DFT results

At the r2SCAN level, Zr4RhPd in P4/mcc, No. 124 shows a V/N of 20.0 Å³/atom.
According to r2SCAN, LaPdSn5 in P4/mmm, No. 123 has a V/N of 25.7 Å³/atom.
According to r2SCAN, Ag8TiS6 in Pmn2_1, No. 31 has a V/N of 20.3 Å³/atom. Experiment gives Ag8TiS6 (Pna21) a volume of 19.98 Å³/atom (diffraction).
At the r2SCAN level, Ba6Y2Al4O15 in P2/c, No. 13 shows a V/N of 15.7 Å³/atom.
According to r2SCAN, Pt3Al in Pm-3m, No. 221 has a V/N of 14.7 Å³/atom.
According to r2SCAN, MgAg6Ga8 in R-3, No. 148 has a V/N of 18.0 Å³/atom.
At the r2SCAN level, Ca2Zn6In in P-3m1, No. 164 shows a V/N of 19.4 Å³/atom.
According to r2SCAN, Ti3Mn3GeSi2 in P-62m, No. 189 has a V/N of 14.7 Å³/atom.
According to r2SCAN, Sc4O3N in Pm-3m, No. 221 has a V/N of 11.0 Å³/atom.
According to r2SCAN, Tl2Pt3SnS6 in P-3m1 has a V/N of 23.6 Å³/atom.
At the r2SCAN level, Gd2W4O15 in P-1, No. 2 shows a V/N of 14.9 Å³/atom.
At the r2SCAN level, Ta2RhIrGe2 in Pm, No. 6 shows a V/N of 17.6 Å³/atom.
At the r2SCAN level, Fe5Al in Cmmm shows a V/N of 12.0 Å³/atom.
According to r2SCAN, Yb2Os2O7 in Imma, No. 74 has a V/N of 11.9 Å³/atom.
According to r2SCAN, Sr5Al4 in C2/m, No. 12 has a V/N of 34.9 Å³/atom.
According to r2SCAN, Hf6AlSn in P4/mmm, No. 123 has a V/N of 20.8 Å³/atom.
According to r²SCAN+U, CuPdGaO4 in Imma has a V/N of 10.8 Å³/atom.
At the r2SCAN level, NaRa2IrO6 in Fm-3m, No. 225 shows a V/N of 14.8 Å³/atom.
According to r²SCAN+rVV10, Sr2TbPaS6 in P2_1/c, No. 14 has a V/N of 25.9 Å³/atom.
At the r2SCAN level, BiIn2UO8 in Cmmm, No. 65 shows a V/N of 13.9 Å³/atom.
At the r2SCAN level, L21 PrAg2In shows a V/N of 22.6 Å³/atom. In the lab, PrAg2In (Fm-3m) shows a volume of 22.13 Å³/atom (diffraction).
At the r2SCAN level, SrPt2Ga2 in I4/mmm shows a V/N of 20.1 Å³/atom.
According to r2SCAN, Au2GaGe in R3m has a V/N of 19.3 Å³/atom.
According to r²SCAN+rVV10, AgInAl4Se8 in C2 has a V/N of 25.2 Å³/atom.